## Ba2InSbSe5 (space group Cmc21)
MS2 results
theoretical band gap: 1.03 eV
observed: band gap = 1.92 eV (powder)

## Cu2S4SiZn (space group Pmn21), with r2SCAN cell and atomic positions
G₀W₀@r2SCAN, plus r2SCAN's shift by spin-orbit coupling results
theoretical band gap: 2.76 eV
observed: band gap = 3.1 eV (wurtz-stannite, indirect, E parallel to c, extrapolated to 0 K)

## tetragonal ClLaO (space group P4/nmm), with r2SCAN cell and atomic positions
G₀W₀@r2SCAN, plus r2SCAN's shift by spin-orbit coupling results
theoretical band gap: 6.44 eV

## Ag2In2Te3Se (space group C2)
GW (G₀W₀@r2SCAN) results
theoretical band gap: 1.06 eV

## O21Se6Sr4V2 (space group Fdd2), with r2SCAN cell and atomic positions
G₀W₀@PBE results
theoretical band gap: 5.08 eV
observed: band gap = 2.66 eV (powder, UV-vis diffuse reflectance)

## CuGeLa3Se7 (space group P63)
GW (G₀W₀@r2SCAN) results
theoretical band gap: 2.38 eV
observed: band gap = 2.0 eV (hexagonal, approximate value)

## BaCl8Fe2K (space group P-1)
HSE06 results
theoretical band gap: 0.51 eV

## AsCaCu (space group P63/mmc)
GW (G₀W₀@HSE06) results
theoretical band gap: 0.87 eV